Simulation summary

- Bi<sub>6</sub>Sn<sub>3</sub>CeLa<sub>2</sub> (C2/m): HSE06 calculated band-gap energy 0.00 eV
- (100)-oriented VNa<sub>3</sub>Br<sub>6</sub> surface (C2), film 13.4 angstroms in thickness: r2SCAN+D3(BJ) calculated band-gap energy 0.33 eV
- Zn3SSeTe (Imm2), (100) surface, 10.1 Å film: r2SCAN calculated band-gap energy 1.98 eV
- Cu<sub>5</sub>NiPt<sub>4</sub>, (100) film, film thickness ~13 Å, plane indexed on the ordered lattice, Co replacing the outermost Cu atoms: HSE06 calculated band-gap energy 0.00 eV
- Pt4CuSn (C2/m), (100) surface, 4.4 Å film: HSE06 calculated band-gap energy 0.00 eV
- Mg<sub>12</sub>RbCs<sub>2</sub>As<sub>9</sub> (Cmmm): DD-RSH-CAM calculated band-gap energy 2.04 eV
- (110)-oriented Ni<sub>2</sub>PtCo<sub>3</sub>Fe<sub>4</sub> surface (P4mm), film 6.0 angstroms in thickness: HSE06 calculated band-gap energy 0.00 eV
- AlAu<sub>2</sub>Ca (R-3m): HSEsol calculated band-gap energy 0.00 eV
- (110)-oriented Ru<sub>2</sub>GeSi surface (Fm-3m), film 4.2 angstroms in thickness: HSE06 calculated band-gap energy 0.00 eV [expt.: bulk RuSi0.5Ge0.5 (alloy, P213): band gap = 0.2 eV (electrical transport)]
- YAgSe2 (P-3m1): LDA calculated band-gap energy 1.00 eV
- SnFr<sub>2</sub>I<sub>4</sub>, (100) film, ~12 Å thick, indexed on the ordered crystal's axes: HISS calculated band-gap energy 2.04 eV
- Ti6Al2O (P-3m1), (0001) surface, 13.9 Å film: GAM calculated band-gap energy 0.00 eV
- Sc6Ga2O (Fm-3m): WC calculated band-gap energy 0.00 eV
- Na4BaAs2 (R-3m), (10-11) surface, 12.8 Å film: HSE06 calculated band-gap energy 0.48 eV
- (100)-oriented In<sub>3</sub>Rh<sub>2</sub>La<sub>2</sub> surface (C2/m), film 14.1 angstroms in thickness: HSE06 calculated band-gap energy 0.00 eV
- K2Li3Br5 (C2/m), (010) surface, 8.4 Å film: SCAN+rVV10 calculated band-gap energy 4.93 eV
- (11-20)-oriented Co<sub>2</sub>RuMo<sub>3</sub>Si<sub>3</sub> surface (P3m1), film 5.9 angstroms in thickness: PBEsol calculated band-gap energy 0.00 eV
- RuI3 (P-31m), sheet, 2 layers: rVV10 calculated band-gap energy 0.00 eV
- MoW<sub>4</sub>S<sub>6</sub>Te<sub>4</sub> (Cm): r2SCAN+D3(BJ) calculated band-gap energy 0.93 eV
- Sn<sub>4</sub>AuSb<sub>5</sub> (Fmmm): HSE06 calculated band-gap energy 0.00 eV
- TaCd<sub>2</sub>N<sub>3</sub> (C2/m): HSE06 calculated band-gap energy 2.19 eV
- (110)-oriented IrV<sub>2</sub>Te<sub>6</sub> surface (C2/m), film 7.7 angstroms in thickness: HSEsol calculated band-gap energy 0.00 eV
- plumboselite (Pb<sub>3</sub>SeO<sub>5</sub>) (Cmc2<sub>1</sub>), sheet, 2 layers thick: HSE06 calculated band-gap energy 3.86 eV
- (100)-oriented AlGa<sub>2</sub>Fe<sub>6</sub> surface (C2/m), film 7.9 angstroms in thickness: r2SCAN calculated band-gap energy 0.00 eV
- ScPt2Zn (I-4m2), (100) surface, 3.8 Å film: HSE06 calculated band-gap energy 0.00 eV
- AlGa<sub>2</sub>Ta, (100) film, approximately 11 Å in thickness, {110}-oriented in the parent tetragonal frame, indium in place of the outermost aluminum: r2SCAN calculated band-gap energy 0.00 eV
- MgYAl4 (Immm), (100) surface, 6.7 Å film: HSE06 calculated band-gap energy 0.00 eV
- (110)-oriented half-Heusler CoNbGe surface, film 18.0 angstroms in thickness: HSE06 calculated band-gap energy 0.35 eV
- Cd5STe4 (I-4m2), (100) surface, 6.8 Å film: HSE12s calculated band-gap energy 1.95 eV
- (010)-oriented Ba<sub>6</sub>PN<sub>2</sub> surface (C2/m), film 6.2 angstroms in thickness: TM calculated band-gap energy 0.00 eV
- LaPdSi (P63/mmc): HSE06 calculated band-gap energy 0.00 eV
- (010)-oriented GaRbP surface (C2/m), film 9.9 angstroms in thickness: rMS-RPBEl calculated band-gap energy 0.65 eV